First-principles data

[DD-RSH-CAM] Rb2LiVO4 (Cmc21), neutral Rb interstitial, 32-atom cell (remark: doubtful): theoretical largest spacing between adjacent energy levels near the Fermi level = 5.649 eV, theoretical energy gap between occupied and unoccupied states = 5.649 eV; vs experimental value: Rb2LiVO4 (Cmc21): optical gap 3.8 eV (at an unstated temperature, by diffuse reflectance, on a polycrystalline sample)
[rev-vdW-DF2] Zn7S4Se3 (Cm), Cd_{Zn} (site 4 of 7), 1-in-14 replacement: theoretical largest spacing between adjacent energy levels near the Fermi level = 1.372 eV, theoretical energy gap between occupied and unoccupied states = 1.372 eV
[HSE06+D3(BJ)] ordered In0.375Ga0.625Se0.5S0.5 (P1), V_{Se}^{0} (site 1 of 4), supercell size: 32 atoms: theoretical largest spacing between adjacent energy levels near the Fermi level = 1.156 eV, theoretical energy gap between occupied and unoccupied states = 1.156 eV
[HSE06 hybrid DFT] GaAlS2Se (Cm): theoretical largest spacing between adjacent energy levels near the Fermi level = 2.953 eV, theoretical energy gap between occupied and unoccupied states = 2.953 eV
[WC] AgAlTe2 (I-42d), Au substituting for Al, 1 in 10: theoretical largest spacing between adjacent energy levels near the Fermi level = 0.834 eV, theoretical energy gap between occupied and unoccupied states = 0.000 eV; vs experimental value: undoped AgAlTe2 (I-42d): band gap 2.27 eV (300 K, room-temperature measurement quoted from Tell et al.)
[r2SCAN0] Ti2Pt2InBi (Fdd2), Au_{Pt}, 1-in-8 replacement (remark: doubtful): theoretical largest spacing between adjacent energy levels near the Fermi level = 1.411 eV
[HSE06 hybrid DFT] Pb4SnS3Se2 (Imm2), Ag_{Pb} (site 4 of 4), 1-in-12 replacement: theoretical largest spacing between adjacent energy levels near the Fermi level = 0.585 eV, theoretical energy gap between occupied and unoccupied states = 0.000 eV
[GGA-PBEsol] K2NaMnCl6 (I4/m), Cs_{K}, 1-in-6 replacement (remark: doubtful): theoretical largest spacing between adjacent energy levels near the Fermi level = 0.728 eV
[evGW@r2SCAN] Li4Ca2MgSi2N6 (C2/m): theoretical largest spacing between adjacent energy levels near the Fermi level = 5.251 eV, theoretical energy gap between occupied and unoccupied states = 5.251 eV
[DFT-LDA] Al2Ti2GeO9 (C2/m), F_{O} (site 1 of 7), 1-in-18 replacement: theoretical largest spacing between adjacent energy levels near the Fermi level = 2.294 eV, theoretical energy gap between occupied and unoccupied states = 0.191 eV
[HSE06 hybrid DFT] OsRbCsO4 (I-4), K-on-Rb substitution, sublattice concentration 1/4: theoretical largest spacing between adjacent energy levels near the Fermi level = 2.715 eV, theoretical energy gap between occupied and unoccupied states = 2.715 eV
[r2SCAN meta-GGA] ordered Ga1.5Al1.5NP2 (Pm), Ga_{Al}^{0} (site 2 of 3), supercell size: 24 atoms: theoretical largest spacing between adjacent energy levels near the Fermi level = 0.504 eV, theoretical energy gap between occupied and unoccupied states = 0.504 eV
[r2SCAN meta-GGA] ordered PtS0.75Se1.25, In_{Pt} (site 3 of 4) in a sheet, 1-in-12 replacement: theoretical largest spacing between adjacent energy levels near the Fermi level = 1.477 eV, theoretical energy gap between occupied and unoccupied states = 0.000 eV
[DD-RSH-CAM] GaBNP (P3m1): theoretical largest spacing between adjacent energy levels near the Fermi level = 1.481 eV, theoretical energy gap between occupied and unoccupied states = 1.481 eV
[ωB97X] Cs2TeO2F4 (C2/m): theoretical largest spacing between adjacent energy levels near the Fermi level = 10.35 eV, theoretical energy gap between occupied and unoccupied states = 10.35 eV
[HSE06 hybrid DFT] half-Heusler TiPtGe, Fe_{Ti}, 1-in-8 replacement: theoretical largest spacing between adjacent energy levels near the Fermi level = 0.934 eV, theoretical energy gap between occupied and unoccupied states = 0.000 eV, net μ_spin per cell = 4 μB, maximum site-projected spin moment = 3.673 μB
[HSE06 hybrid DFT] ordered Sc0.625Al0.375N (Pmmm), C_{N} (site 5 of 5), C doping level: 6.25%: theoretical largest spacing between adjacent energy levels near the Fermi level = 0.833 eV, theoretical energy gap between occupied and unoccupied states = 0.000 eV
[r2SCAN meta-GGA] Zn2SiO4-V (Imma), Bi_{Si}, 1-in-4 replacement: theoretical largest spacing between adjacent energy levels near the Fermi level = 2.235 eV, theoretical energy gap between occupied and unoccupied states = 0.000 eV; vs experimental value: undoped Zn2SiO4 (willemite, R-3): band gap 5.4 eV
[HSE06 hybrid DFT] ordered Cd0.2Zn0.8O (I-4m2), Ga_{Zn} (site 1 of 2), 1-in-20 replacement: theoretical largest spacing between adjacent energy levels near the Fermi level = 1.696 eV, theoretical energy gap between occupied and unoccupied states = 0.000 eV
[HSE06 hybrid DFT] CdI3 (C2), neutral I vacancy (site 1 of 4), 32-atom cell: theoretical largest spacing between adjacent energy levels near the Fermi level = 1.482 eV, theoretical energy gap between occupied and unoccupied states = 0.061 eV, net μ_spin per cell = 1 μB, maximum site-projected spin moment = 0.168 μB
[TM] MgO8Cl2 (P2_1/c), S_{O} (site 4 of 4), 1-in-32 replacement: theoretical largest spacing between adjacent energy levels near the Fermi level = 3.857 eV, theoretical energy gap between occupied and unoccupied states = 3.857 eV
[HSE06 hybrid DFT] Cd6S5Te (Cm): theoretical largest spacing between adjacent energy levels near the Fermi level = 1.349 eV, theoretical energy gap between occupied and unoccupied states = 1.349 eV
[B3PW91] ordered Mg0.5Zn0.5TlF3 (Fm-3m), Au_{Zn}, 1-in-4 replacement (remark: doubtful: the run may have ended in a false, metastable or unconverged electronic or spin state): theoretical largest spacing between adjacent energy levels near the Fermi level = 3.227 eV, theoretical energy gap between occupied and unoccupied states = 0.000 eV, maximum site-projected spin moment = 0.687 μB
[HSE06 hybrid DFT] Rb2ThAg2Se4 (C2/m), Sb_{Se} (4-fold site), Sb doping level: 8.33% (remark: doubtful: a hybrid seldom loses a moment, so this one has probably kept a false state from its start): theoretical largest spacing between adjacent energy levels near the Fermi level = 1.161 eV, theoretical energy gap between occupied and unoccupied states = 0.000 eV, net μ_spin per cell = 0.000 μB, maximum site-projected spin moment = 0.000 μB